Calculations on orthorhombic CdSn<sub>3</sub>O<sub>4</sub> (Pmm2, no. 25) (pressurized to 4.5 GPa) with r²SCAN+D3(BJ) yield a density of states within about 0.2 eV of the Fermi level of 0.089 states/eV per atom.
Calculations on hexagonal YNi<sub>2</sub>Al<sub>3</sub> (P6/mmm, no. 191) (biaxial ε<sub>∥</sub> = -3%, (11-20) plane) with DFT-PBEsol yield a volume of 14.9 Å³/atom.
With HSE06@PBE, we obtain for Ga2AlP3 (I-4m2) (-0.8% biaxial strain in the (001) plane) a calculated smallest direct gap of 2.589 eV.
Calculations on LiBiO2 (R-3m) with DFT-PBE yield a volume of 13.8 Å³/atom. As measured, LiBiO2 (Ibam) has a volume of 14.51 Å³/atom (diffraction).
With PBE+D3(BJ), we obtain for CsI (Fm-3m) (-3% biaxial strain in the (001) plane) a volume of 54.4 Å³/atom. Experiment gives unstrained CsI (Pm-3m) a volume of 47.62 Å³/atom (diffraction).
Calculations on monoclinic ordered Sb<sub>2</sub>S<sub>1.5</sub>Te<sub>1.5</sub> (C2/m, no. 12) with PBE+D3(BJ) yield a volume of 28.2 Å³/atom.
Calculations on orthorhombic PbGe<sub>2</sub>Se<sub>3</sub> (Immm, no. 71) with MACE-MPA-0 (machine-learned potential) (remark: without LO-TO splitting) yield a highest zone-center phonon of 158 cm-1.
Calculations on cubic PbSbO<sub>3</sub> (Pm-3m, no. 221) with DFT-r2SCAN yield a formation energy of -1.21 eV/atom.
Calculations on monoclinic CdHfO<sub>3</sub> (C2/m, no. 12) with DFT-PBE yield a hole mass (harmonic mean over directions) of 1.424 m_e.
Calculations on rhombohedral AuInSeTe (R3m, no. 160) (under uniaxial strain of +2.4% in the [0001] direction) with MACE-MPA-0 (machine-learned potential) yield an energy relative to the unstrained cell of 1.443 meV/atom and a uniaxial stress, positive in tension of 0.569 GPa.
With rVV10, we obtain for CdSiP2 (P3m1) a volume of 22.5 Å³/atom.
Calculations on trigonal Na<sub>3</sub>Cl<sub>2</sub>I (P-3m1, no. 164) with DFT-PBEsol yield a hole mass (harmonic mean over directions) of 0.759 m_e.
Calculations on Sb2SSeTe (R3m) with DFT (LDA) yield a volume of 26.2 Å³/atom.
With DFT-r2SCAN, we obtain for Y4InN5 (R-3m) a hole mass (harmonic mean over directions) of 0.476 m_e.
With PBE+D3(BJ), we obtain for AgSO3 (P21/m) a volume of 12.8 Å³/atom.
Calculations on MnCoB2 (I-4m2) with SevenNet-l3i5 (machine-learned potential) yield a volume of 8.0 Å³/atom.